DFT results

PbB$_4$O$_7$ [Pmn2$_1$] by RPBE → volume per atom 9 Å3/atom [expt.: volume = 8.58 Å³/atom (293 K, diffraction)]
Au$_2$Sc [I4/mmm] by LAK → cell length a 3.599 Å, unit cell dimension c 8.961 Å [expt.: a = 3.508, c = 8.725 Å (MoSi2 type)]
orthorhombic BaBr$_2$, geometry optimized at the r²SCAN+rVV10 level by RPA → enthalpy of formation -2.6 eV atom⁻¹ [expt.: formation enthalpy = -758 kJ/mol (PbCl2 type)]
ZnCr2O4 [Fd-3m] by HSE (remark: of the electrons alone, at long wavelengths) → refractive index n 2.09, birefringence δ 0.000
delafossite InCuO$_2$ [R$\bar{3}$m] by HSE (remark: without LO-TO splitting) → highest Γ-point phonon frequency 675 1/cm [expt.: highest zone-centre phonon = 678 cm⁻¹ (3-layer polytype, powder, Raman)]
chalcopyrite CdSiP$_2$ by GGA-PBEsol → cell length a 5.639 Å, unit cell dimension c 10.517 Å [expt.: a = 5.678, c = 10.431 Å (chalcopyrite, 298 K)]
Ru$_2$CeSi$_2$ [I4/mmm] by optB88-vdW → net magnetic moment μ 0.0 Bohr magnetons per atom
1T-SnSe$_2$ by r2SCAN+D3 → cell length a 3.824 Å, unit cell dimension c 6.227 Å [expt.: a = 3.81, c = 6.14 Å (single crystal)]